Computed values

We ran DFT (PBEsol) on In2Al5P4As3 in R3m and found that its cell volume per atom is 22.8 Å3/atom. We ran OFR2 on CoCr2Se4 in C2/m (+3% biaxial strain in the (001) plane) and found that its electronic DOS in a window of about ±0.2 eV centered on the Fermi energy is 0.369 states/eV per atom, its near-EF spin polarization is 73.55 % and its maximum local spin moment is 3.030 μ_B. We ran DFT (r2SCAN) on InPt6Ni in P4/mmm and found that its a-axis lattice constant is 3.941 Å, its lattice parameter c is 7.848 Å, its density ρ is 18.31 g/cm3, its mean nearest-neighbour (NN) spacing is 2.732 Å, its d_min(In–first shell) is 2.787 Å and its maximum first-shell bond length around indium is 2.849 Å. We ran MACE-MPA-0 (machine-learned potential) on RuCa2SbO6 in C2/m and found that its bulk elastic modulus is 145 GPa. When Li2SrO2 in I4_1/amd is calculated with DFT (PBEsol), the cell volume per atom is 13.4 Å3/atom. When Sn3Zn3Se4Te2 in C2/m is calculated with SevenNet-0 (machine-learned potential) (remark: without LO-TO splitting), the highest Γ-point phonon frequency is 181 1/cm. When SiS2 in P63/mmc is calculated with RPA@r2SCAN, the E_f is -0.28 eV per atom. As measured, SiS2 (Ibam) has a formation enthalpy of -250.6 kJ/mol (298 K). When KNiGaF6 in P312 is calculated with BEEF-vdW, the cell volume per atom is 15.8 Å3/atom. We ran DFT (PBEsol) on Sr2Ti2Bi2OF2 in I4/mmm and found that its E_f is -2.19 eV per atom. When Cu2GeTe3 in Cc is calculated with hybrid DFT (HSE06) (remark: doubtful), the computed band gap is 0.31 eV. We ran DFT (r2SCAN) on SrO4 in C2/c (+3.6% shear strain between [100] and [010]) and found that its reflectance at 589 nm is 88.05 %, its refractive index at 589 nm is 0.040, its Im(ñ) at 589 nm is 0.506, its refractive index at 193 nm is 1.583 and its Im(ñ) at 193 nm is 0.279. We ran DFT (r2SCAN) on Zn2HgCdTe4 in Pm (Pm order with 46% unlike pairs) and found that its cell volume per atom is 31.8 Å3/atom. When Zr7HfN8O4 in Imm2 is calculated with hybrid DFT (HSE06), the computed lowest direct band-gap energy E_dir is 2.737 eV. When BiLa4Mg4As3O2 in Amm2 is calculated with DFT (r2SCAN), the cell volume per atom is 21.5 Å3/atom. When Cd4Rh2Mn in P4/mmm (on the lattice of MnRh2Ga4) is calculated with BEEF-vdW, the electronic DOS in a window of about ±0.4 eV centered on the Fermi energy is 0.523 states/eV per atom and the maximum local spin moment is 3.378 μ_B. When BiF3 in Fm-3m is calculated with BLYP+D3, the cell volume per atom is 12.7 Å3/atom. When it is measured, the volume is 12.09 Å³/atom (295 K, diffraction).